DFT results

We ran AM05 on TaNbRh₆ (P4/mmm) (-4.5% equibiaxial strain in (001)) and found that its DOS within ~0.2 eV of E_F is 0.595 states/eV per atom.
When Ir₄AgCu (Amm2) (uniaxial [010] strain of -2.4%) is calculated with LDA, the DOS within ~0.2 eV of E_F is 1.184 states/eV per atom.
When Sc₃CuZn₂CdSi₂ (Amm2) is calculated with r2SCAN, the DOS within ~0.2 eV of E_F is 0.270 states/eV per atom.
We ran PBEsol on Ba₂ZnCd (Imm2) (remark: doubtful) and found that its DOS within ~0.2 eV of E_F is 0.922 states/eV per atom.
When Ni₂SnSb (P6̄m2) is calculated with MS1, the DOS within ~0.2 eV of E_F is 0.466 states/eV per atom and the mean Fermi velocity ⟨v_F⟩ is 6.946 10⁵ m/s.
When V₂CoNi₂Si₄ (P3m1) is calculated with vdW-DF-cx, the DOS within ~0.2 eV of E_F is 0.603 states/eV per atom, the spin polarization P close to the Fermi level is 49.05 % and the maximum site-projected spin moment is 0.573 μ_B.
When B₃N (Cmmm) is calculated with HSE06, the DOS within ~0.2 eV of E_F is 0.095 states/eV per atom.
When Nb5Mn (P4/mmm) is calculated with HSE06, the DOS within ~0.2 eV of E_F is 0.794 states/eV per atom.
We ran HSEsol on Pd₂NiGe₄ (R3̄m) and found that its DOS within ~0.2 eV of E_F is 0.303 states/eV per atom.
We ran r2SCAN on Ba2CoAgN (P4/mmm) and found that its DOS within ~0.2 eV of E_F is 0.450 states/eV per atom.
We ran PBEsol on Cd₂LaRh (Cmcm) and found that its DOS within ~0.2 eV of E_F is 0.554 states/eV per atom.
When Al2B2N3As (P3m1) is calculated with OFR2, the DOS within ~0.2 eV of E_F is 0.111 states/eV per atom.
When Ag₄Cu₅ (I4/mmm) is calculated with LDA, the DOS within ~0.2 eV of E_F is 0.311 states/eV per atom.
We ran MS-B86bl on NbRu (P4/nmm) and found that its DOS within ~0.2 eV of E_F is 0.934 states/eV per atom.
We ran AM05+SOC on antiperovskite tetracobalt nitride (uniaxial [001] strain of +1%) and found that its DOS within ~0.2 eV of E_F is 1.363 states/eV per atom, its maximum site-projected spin moment is 1.896 μ_B and its maximum magnitude of the site-projected orbital moment is 0.148 μ_B. As measured, Co4N (Pm-3m) has an ordered moment of 1.48 μB (film, for Co, 300 K, XMCD).
We ran LDA on CuMo₈ (I4/mmm) (uniaxial [110] strain of +1%) and found that its DOS within ~0.2 eV of E_F is 0.795 states/eV per atom.
When hafnium disilicide (HfSi₂) (P6₂22) (lattice parameters set to TiSi₂ values) is calculated with PBEsol, the DOS within ~0.2 eV of E_F is 0.321 states/eV per atom.
When LaAu₂ZnSn (P4/nmm) is calculated with optB88-vdW (remark: doubtful), the DOS within ~0.2 eV of E_F is 0.296 states/eV per atom.
We ran PBEsol on Pb2ZnSnS4 (R-3m) and found that its DOS within ~0.2 eV of E_F is 0.041 states/eV per atom, its shear modulus (VRH average) is 11.51 GPa, its polycrystalline Young's modulus (Hill) is 32.65 GPa, its elastic modulus C11 is 74.37 GPa, its elastic modulus C12 is 66.64 GPa and its elastic modulus C13 is 54.45 GPa.
We ran PBEsol on CaCu4P2 (Cmmm) and found that its DOS within ~0.2 eV of E_F is 0.274 states/eV per atom.
When U3Si (I4/mcm) (+2.4% biaxial strain in the (100) plane, other dimensions held) is calculated with PBEsol, the DOS within ~0.2 eV of E_F is 2.300 states/eV per atom, the strain-induced change in total energy is 24.63 meV per atom and the average in-plane stress (σ_xx + σ_yy)/2 (tensile > 0) is 8.244 GPa.
When RhPdNi₂Sn₂ (P4mm) is calculated with PBEsol, the DOS within ~0.2 eV of E_F is 0.473 states/eV per atom.
We ran BEEF-vdW on Mn6ZnSn (P-6m2) (on the lattice of Mn6ZnGe) and found that its DOS within ~0.2 eV of E_F is 1.387 states/eV per atom, its spin polarization P close to the Fermi level is 51.71 % and its maximum site-projected spin moment is 1.128 μ_B.
We ran SCAN on PdPtSi (P4/nmm) and found that its DOS within ~0.2 eV of E_F is 0.271 states/eV per atom.